DFT results

Calculations on wurtzite gallium(III) antimonide (space group P6_3mc) with DFT (PBE) (remark: without LO-TO splitting) yield a highest Γ-point phonon frequency of 214 cm-1. In experiments on GaSb (F-43m), the highest zone-centre phonon is 226 cm⁻¹ (by Raman scattering, on a bulk sample). Calculations on Li2BiVO6 (space group P4/m) with LAK yield a theoretical band gap E_g of 0.00 eV. With DFT (PBE), we obtain for Ga2AsSb (space group Pmm2) a length of lattice vector a of 4.241 Å, a length of lattice vector b of 12.76 Å, a c-axis lattice parameter of 5.961 Å, a density of 5.189 g/cm^3, an average distance from each atom to its closest neighbor of 2.556 Å and a shortest bond length from Sb to its first coordination sphere of 2.643 Å. With DFT (PBEsol), we obtain for Fe2CoNi (space group Pmm2) (under +1.2% shear between [001] and [010]) a net magnetic moment μ of 1.73 μB/atom. With PET-OMAD-S+D3(BJ) (machine-learned potential), we obtain for CaMgNH (space group I41md) (+1.5% biaxial strain in the (100) plane) an average volume per atom of 12.9 Å³/atom. Calculations on K2SnCl6 (space group P21/c) (+2.4% biaxial strain in the (010) plane, other dimensions held) with HSE06@PBE yield a theoretical min. direct gap of 4.318 eV. Calculations on sodium iron trifluoride (NaFeF3) (space group Cmcm) with r2SCAN meta-GGA yield a maximum atom-resolved spin moment of 3.690 μB. Measurements on NaFeF3 (Pnma) find an ordered moment of 4.242 μB (for Fe, powder neutron diffraction). With DFT (PBEsol), we obtain for Cu2Mn2AsSb (space group P4mm) (-1.2% uniaxial deformation along [001]) (remark: not the ground state) an average transverse strain of 0.619 %. Calculations on LiCa4GaAs4 (space group Cm) (+2.4% axial strain along [001] at fixed cross-section) with DFT (PBE) (remark: without LO-TO splitting) yield a highest Γ-point phonon frequency of 453 cm-1. Calculations on GeGa4Te7 (space group P-3m1) (-3% uniaxial deformation along [1-100]) with rev-vdW-DF2 yield an average volume per atom of 26.9 Å³/atom. Calculations on Sc3Ga2AlN6 (space group Cm) (under biaxial strain of -0.8% in the (100) plane) with DFT (PBE) yield a longest center-to-vertex distance in the Sc coordination polyhedron of 2.117 Å and a strain along the (100) plane normal of 0.710 %. With DFT (PBE), we obtain for WGeO4 (space group P4/mmm) (remark: doubtful: it includes the strain energy of another functional's geometry) a ΔH_f of -1.38 eV per atom. Calculations on MgCdTe2 (space group R3m) (-3% biaxial strain in the (0001) plane, other dimensions held) with DFT (PBE) yield a reciprocal of the direction-averaged inverse hole effective mass of 0.272 m₀. Calculations on AgIn (space group Pm) (under biaxial strain of +1.6% in the (001) plane) with r2SCAN meta-GGA yield a longest center-to-vertex distance in the In coordination polyhedron of 3.965 Å and a strain along the (001) plane normal of -2.212 %. Calculations on LaYSc2O6 (space group P-3m1) with r2SCAN+rVV10 yield a reciprocal of the direction-averaged inverse hole effective mass of 1.636 m₀. With DFT (PBE), we obtain for HInO2 (space group Pmn2_1) (under biaxial strain of -3.6% in the (001) plane) a total energy per atom referenced to zero strain of 19.84 meV atom⁻¹ and an average of the two in-plane principal stresses (tension taken as positive) of -8.594 GPa. Calculations on MgCd3O4 (space group P3m1) with RPBE yield a theoretical band gap E_g of 0.32 eV. Calculations on CuAu-ordered AlGaAs2 (space group P-4m2) with DFT (PBE) yield a density of 4.325 g/cm^3, an average distance from each atom to its closest neighbor of 2.484 Å, a length of lattice vector a of 4.062 Å, a c-axis lattice parameter of 5.736 Å and an average nearest-neighbor distance at the 4-coordinate As site of 2.486 Å. Calculations on ScIn3N4 (space group Pm-3m) (+1.2% uniaxial deformation along [111]) with DFT (PBE) yield a total energy per atom referenced to zero strain of 1.580 meV atom⁻¹ and a uniaxial stress (tension positive) of 3.525 GPa. With DFT (PBEsol), we obtain for zinc-blende cobalt mononitride a density of 6.550 g/cm^3, an average distance from each atom to its closest neighbor of 1.818 Å, a length of lattice vector a of 4.198 Å and an average nearest-neighbor distance at the 4-coordinate Co site of 1.818 Å. Experiment gives CoN (F-43m) a = 4.297 Å (zincblende). Calculations on CdZnSeTe (space group R3m) with GW (G₀W₀@PBE) yield a theoretical min. direct gap of 1.522 eV. With DFT (PBE), we obtain for Ta3NbO10 (space group Pm) (under +1.5% shear between [100] and [010]) a reciprocal of the direction-averaged inverse hole effective mass of 2.140 m₀, a total energy per atom referenced to zero strain of 0.578 meV atom⁻¹ and a τ of 0.871 GPa. With DFT (PBEsol), we obtain for Ge2Sb2Se2Te3 (space group Cm) (under biaxial strain of +0.75% in the (100) plane) an average volume per atom of 28.3 Å³/atom. With DFT-LDA, we obtain for a 2D sheet of BiSbSeTe2 (remark: doubtful) a conduction band minimum below the vacuum level of 4.70 eV.